Crystal & Symmetry & Case & Functional & Remark & Result & measured \\
\hline
1T-HfS$_{2}$ & - & (0001) plane strained biaxially by +1.5%, remaining dimensions unchanged & HSE06+D3(BJ) & - & calculated minimum direct band gap 2.619 eV; E$_{strain}$ 5.124 meV atom⁻¹; average in-plane normal stress (+ tensile, − compressive) 2.723 GPa & - \\
monoclinic Ti$_{2}$TaNbC$_{4}$ & P2/m & - & OFR2 & - & volume per atom 10.6 Å³/atom & - \\
Cs₄H₄TeSSe₂ & #8 & - & HSE & doubtful: it relaxed to a cell whose proportions differ from the given one's by over 8% & bulk modulus 9 GPa & - \\
Au4SrAs2 & R-3m & - & r²SCAN & - & formation enthalpy -0.35 eV atom⁻¹ & - \\
cubic BN & F$\bar{4}$3m & - & PBEsol0 & - & calculated band gap E$_{g}$ 6.45 eV & band gap = 6.4 eV (zincblende, 300 K) \\
cubic HfFeIrAl & F$\bar{4}$3m & using the HfFeIrIn cell parameters & r²SCAN & doubtful: the run may have ended in a false, metastable or unconverged electronic or spin state & calculated band gap E$_{g}$ 0.00 eV & - \\
AuGeP & R3m & - & RPA@r²SCAN & - & formation enthalpy -0.07 eV atom⁻¹ & - \\
ZrGa2 & P6/mmm & - & HSE & - & volume per atom 17.7 Å³/atom & ZrGa2 (Cmmm): volume = 17.69 Å³/atom (diffraction) \\
orthorhombic Ti$_{2}$IrAl$_{5}$ & C222 & - & rSCAN & - & formation enthalpy -0.54 eV atom⁻¹ & - \\
tetragonal Sc$_{2}$HfGa$_{5}$ & I4mm & - & PET-OMat-S (machine-learned potential) & - & c$_{44}$ 16.77 GPa; ν$_{H}$ 0.367; longitudinal sound speed in the polycrystalline material 4.104 km s⁻¹; S-wave velocity of the polycrystalline material 1.882 km s⁻¹; elastic-constant Debye temperature T$_{D}$ 239.6 K & - \\
HgZn3S2Se2 & Pm & +2% uniaxial strain along [100] & SOGGA & - & volume per atom 22.2 Å³/atom & - \\
tetragonal FeGa$_{2}$Se$_{4}$ & P$\bar{4}$2m & - & r²SCAN+SOC & not the ground state; doubtful: the gap is so narrow that the bands may be crossed or inverted & calculated band gap E$_{g}$ 0.11 eV & - \\
trigonal YInW$_{2}$O$_{8}$ & P$\bar{3}$m1 & - & GGA-PBEsol & doubtful & m$_{e}$* 1.43 m₀ & - \\
tetragonal CsKRb$_{2}$Na$_{4}$Te$_{4}$ & I4mm & - & r²SCAN & - & formation enthalpy -1.21 eV atom⁻¹ & - \\
cubic Sr$_{3}$GaO & Pm$\bar{3}$m & - & HSE & - & volume per atom 27.1 Å³/atom & - \\
rhombohedral NaH$_{3}$N$_{3}$C$_{3}$O$_{3}$Cl & R3m & (0001)-plane biaxial strain: -2.25% & G0W0+BSE & doubtful: the step to a band edge, which was taken from another method's bands, may not hold here & E$_{opt}$ (first bright exciton) 7.400 eV & - \\